{"compound": "TaNb3Sb4", "space_group": "Pmm2", "method": "PET-MAD-S 1.6 (machine-learned potential)", "formation energy [eV per atom]": -0.1}
{"compound": "KTlAl2Cl8", "space_group": "No. 65", "method": "r²SCAN", "remark": "doubtful: it includes the strain energy of another functional's geometry", "formation energy [eV per atom]": -1.7}
{"compound": "zinc-blende AlN", "method": "LDA+SOC", "computed band gap [eV]": 3.2, "expt.": "band gap = 5.34 eV (zincblende)"}
{"compound": "Y2Sc2AlN5", "space_group": "No. 160", "method": "GGA-PBEsol", "density [g/cm³]": 5.114, "mean distance to the nearest neighbour [Å]": 2.252, "lattice constant a [Å]": 3.232, "lattice constant c [Å]": 39.28, "mean distance from the Al site to its 6 nearest neighbours [Å]": 2.172}
{"compound": "K2NiF4-type Sr2ZrO4", "system": "uniaxial ε_[001] = -2.4%, ε_⊥ = 0", "method": "GLLB-SC", "remark": "doubtful", "mean electron effective mass [electron masses]": 0.62}
{"compound": "RbAsF6", "space_group": "No. 148", "method": "HSE06@PBE", "computed band gap [eV]": 8.2}
{"compound": "TiMoN2", "space_group": "No. 164", "method": "PET-OMat-S (machine-learned potential)", "volume [Å³ per atom]": 10}
{"compound": "Au2CuSn3", "space_group": "No. 12", "system": "under biaxial strain of -2.4% in the (100) plane", "method": "GGA-PBEsol", "volume [Å³ per atom]": 21}
{"compound": "WO2", "system": "freestanding sheet", "method": "PBE0@PBE", "computed band gap [eV]": 2.8}
{"compound": "LaSb2CoO6", "space_group": "R3", "system": "at 7.5 GPa", "method": "GGA-PBEsol", "lattice constant a [Å]": 5.658, "lattice constant c [Å]": 13.58, "density [g/cm³]": 7.110, "mean distance to the nearest neighbour [Å]": 2.123, "mean distance from the Co site to its 6 nearest neighbours [Å]": 2.102}
{"compound": "Pd5CuSn2", "space_group": "No. 25", "method": "PET-OMat-S (machine-learned potential)", "formation energy [eV per atom]": -0.4}
{"compound": "ordered GaAs0.5Sb0.5", "space_group": "No. 115", "method": "GGA-PBE", "volume [Å³ per atom]": 22}
{"compound": "GaAl2PAs2", "space_group": "No. 156", "system": "under biaxial strain of +1% in the (0001) plane", "method": "PET-OMat-S (machine-learned potential)", "energy relative to the unstrained cell [meV/atom]": 2.197, "mean in-plane stress, positive in tension [GPa]": 1.539}
{"compound": "La2AlLuO6", "space_group": "No. 6", "method": "GGA-PBE", "volume [Å³ per atom]": 17}
{"compound": "PbSe", "system": "freestanding sheet, -1.2% in-plane biaxial strain", "method": "GGA-PBEsol", "electron affinity [eV]": 3.2}
{"compound": "WSSe", "space_group": "No. 187", "method": "PBE0@PBE", "computed band gap [eV]": 2.0, "expt.": "WSSe (P3m1): optical gap = 1.84 eV (film, 1 layer, photoluminescence band centre)"}
{"compound": "β′-AuZn", "method": "PBE+D4", "bulk modulus [GPa]": 137, "expt.": "bulk modulus = 138.4 GPa (single crystal, from measured elastic constants)"}
{"compound": "HfSnO4", "space_group": "No. 65", "system": "under biaxial strain of -0.75% in the (001) plane", "method": "GGA-PBEsol", "longest distance from O to its first shell of neighbours [Å]": 2.079, "strain normal to the (001) plane [%]": 0.509}
{"compound": "Sr3Ru2SnO9", "space_group": "No. 123", "method": "GGA-PBE", "density of states within about 0.4 eV of the Fermi level [states/eV per atom]": 0.314, "spin polarisation near the Fermi level [%]": -19.23, "largest spin moment on one atom [μB]": 1.416}
{"compound": "ZrS2", "system": "freestanding sheet, -1% in-plane biaxial strain", "method": "DFT-LDA", "remark": "without LO-TO splitting", "highest zone-center phonon frequency [cm⁻¹]": 358}
{"compound": "Cu6AlGe", "space_group": "No. 25", "system": "under biaxial strain of +1% in the (100) plane", "method": "PBE+D3", "computed band gap [eV]": 0.0}
{"compound": "ordered Hf0.5Ti0.5O2", "space_group": "No. 119", "method": "GGA-PBEsol", "mean electronic relative permittivity": 5.412, "long-wavelength refractive index (mean over directions)": 2.326, "birefringence (extraordinary less ordinary index)": -0.143, "expt.": "Hf0.5Ti0.5O2 (orthorhombic, Pbcn): refractive index = 2.2 (film, at 550 nm, annealed, XPS Hf:Ti 0.38:0.62)"}
{"compound": "Zr4AgCu", "space_group": "No. 12", "system": "uniaxial [010] strain of +1.5%", "method": "r²SCAN", "density of states within about 0.2 eV of the Fermi level [states/eV per atom]": 0.606, "energy relative to the unstrained cell [meV/atom]": 1.491, "uniaxial stress, positive in tension [GPa]": 1.588}
{"compound": "α-Sn", "space_group": "Fd-3m", "method": "GFN1-xTB (tight binding)", "Vickers hardness (empirical estimate) [GPa]": 2.711, "longitudinal speed of sound in a polycrystal [km/s]": 3.800, "transverse speed of sound in a polycrystal [km/s]": 1.771, "elastic Debye temperature [K]": 182.5, "expt.": "Debye temperature = 210 K (gray, calorimetric, low-temperature limit); Sn (I41/amd): longitudinal speed of sound = 3300 m/s (293 K), transverse speed of sound = 1670 m/s (298 K, rolled); Sn (body-centred tetragonal, I41/amd): Knoop hardness = 7 kgf/mm²"}
{"compound": "W2Co2CS", "space_group": "No. 31", "system": "uniaxial ε_[010] = +3%, ε_⊥ = 0", "method": "GGA-PBE", "mean distance to the nearest neighbour [Å]": 2.048, "shortest distance from Co to its first shell of neighbours [Å]": 1.912, "longest distance from Co to its first shell of neighbours [Å]": 2.094}
{"compound": "cubic spinel V2AlO4", "system": "[110]–[001] shear strain: +4.5%", "method": "MACE-MPA-0 (machine-learned potential)", "energy relative to the unstrained cell [meV/atom]": 1.651, "shear stress [GPa]": 1.839}
{"compound": "ZrTiN2", "space_group": "R-3m", "system": "-3.6% biaxial strain in the (0001) plane", "method": "GGA-PBE", "strain normal to the (0001) plane [%]": 2.986}
{"compound": "SnCo3O4", "space_group": "No. 156", "method": "PET-OMat-S (machine-learned potential)", "volume [Å³ per atom]": 14}
{"compound": "In4TeSe2S", "system": "freestanding sheet", "method": "PBE+D4", "mean electron effective mass [electron masses]": 0.20}
{"compound": "willemite-II Si3N4", "space_group": "I-43d", "system": "+2.4% uniaxial strain along [111], other dimensions held", "method": "GFN1-xTB (tight binding)", "remark": "doubtful", "hole mass (harmonic mean over directions) [m_e]": 2.446}
{"compound": "Hf6CN3", "space_group": "No. 6", "system": "+1.5% (100) biaxial strain, out-of-plane dimension fixed", "method": "r²SCAN", "mean distance to the nearest neighbour [Å]": 2.270, "shortest distance from Hf to its first shell of neighbours [Å]": 2.262, "longest distance from Hf to its first shell of neighbours [Å]": 2.321}
{"compound": "Ba2ZrTiO6", "space_group": "No. 123", "system": "under biaxial strain of -4.5% in the (001) plane", "method": "rigid-ion Morse (force field)", "energy relative to the unstrained cell [meV/atom]": 68.95, "mean in-plane stress, positive in tension [GPa]": -19.52}